Simulation summary

1. MgCd2ZnSe4 (Pm): GGA-PBE average volume per atom 27.5 Å^3/atom
2. Pb4SnSe5 (I4/mmm), +0.8% uniaxial strain along [001]: GFN1-xTB (tight binding) average volume per atom 25.4 Å^3/atom
3. Cd2ZnS2Se (I-4m2), +1% biaxial strain in the (001) plane: Stillinger-Weber (force field) average volume per atom 24.1 Å^3/atom
4. LaZn (Pm-3m): revPBE average volume per atom 27.4 Å^3/atom; vs measured: volume 26.37 Å³/atom (diffraction)
5. YLuO3 (P3m1), P3m1 order with 50% unlike pairs: MACE-MPA-0 (machine-learned potential) average volume per atom 13.3 Å^3/atom
6. face-centered cubic Pt: r²SCAN average volume per atom 15.3 Å^3/atom; vs measured: volume 15.08 Å³/atom (diffraction)
7. Mg2InAl3O8 (Cm), -1.6% biaxial strain in the (100) plane: PET-OMAD-S+D3(BJ) (machine-learned potential) average volume per atom 10.1 Å^3/atom
8. LuGa2AlO6 (Cm), -1.5% biaxial strain in the (001) plane: GGA-PBE average volume per atom 11.4 Å^3/atom
9. AlB3N4 (Imm2): DFT-LDA average volume per atom 9.6 Å^3/atom
10. ZrTi4N5 (I4/m): GFN1-xTB (tight binding) average volume per atom 9.3 Å^3/atom
11. Hg3Zn3SeTe5 (P3m1): r²SCAN average volume per atom 31.0 Å^3/atom
12. Ge2C3 (R3m): DFT-LDA average volume per atom 10.7 Å^3/atom
13. Cr2PAs (Pmn21), +1% uniaxial strain along [010]: MACE-MPA-0 (machine-learned potential) average volume per atom 13.5 Å^3/atom
14. VMo3P4 (Pmm2): GGA-PBE average volume per atom 14.3 Å^3/atom
15. LaYAl2O6 (R32), +1% uniaxial strain along [0001]: PET-MAD-S 1.6 (machine-learned potential) average volume per atom 10.6 Å^3/atom
16. Mn2PtNi5 (Cmmm): MACE-MPA-0 (machine-learned potential) average volume per atom 12.2 Å^3/atom
17. CoFePt2Ni4 (Pmmm), -0.8% biaxial strain in the (001) plane: EAM (force field) average volume per atom 11.5 Å^3/atom
18. Sn2Ge2SeS2Te (Pm), +1.6% uniaxial strain along [001]: rev-vdW-DF2 average volume per atom 26.2 Å^3/atom
19. Ni3GeSi2 (Pm), -2% uniaxial strain along [001]: GGA-PBEsol average volume per atom 11.8 Å^3/atom
20. Ti2TaNbN4 (P2/m), at 12 GPa: vdW-DF-cx average volume per atom 9.7 Å^3/atom
21. ZrSSe (P3m1), +1.2% uniaxial strain along [11-20]: PBE+D3(BJ) average volume per atom 23.3 Å^3/atom
22. Cd2ZnS3 (I-4m2), +2% uniaxial strain along [100]: GGA-PBEsol average volume per atom 23.0 Å^3/atom
23. 2H delafossite CuGaO2: PET-MAD-S 1.6 (machine-learned potential) average volume per atom 10.9 Å^3/atom; vs measured: CuGaO2 (R-3m): volume 11.32 Å³/atom (diffraction)
24. CdZnSn2O6 (R3): GGA-PBE average volume per atom 12.7 Å^3/atom
25. InGaAlSb3 (Imm2), +1% biaxial strain in the (100) plane: PET-OMat-S (machine-learned potential) average volume per atom 32.6 Å^3/atom
26. HfZrO4 (Pc), +1.6% biaxial strain in the (001) plane: PET-OMAD-S (machine-learned potential) average volume per atom 11.3 Å^3/atom
27. Sc2LuAlO6 (R3): SevenNet-0 (machine-learned potential) average volume per atom 11.5 Å^3/atom
28. TlBi (Pm-3m): r²SCAN average volume per atom 30.9 Å^3/atom
29. Sc2GaAlO6 (Cm): PET-OMat-S (machine-learned potential) average volume per atom 11.4 Å^3/atom
30. RbInTe2 (I4/mcm): r²SCAN average volume per atom 37.5 Å^3/atom
31. A-type Y2O3 (P-3m1), at 10 GPa: SevenNet-0 (machine-learned potential) average volume per atom 13.0 Å^3/atom; vs measured: Y2O3 (Ia-3) at ambient pressure: volume 14.87 Å³/atom (diffraction)
32. Fe3Co4PtPd4 (Pmm2), -0.75% biaxial strain in the (010) plane: GGA-PBEsol average volume per atom 12.5 Å^3/atom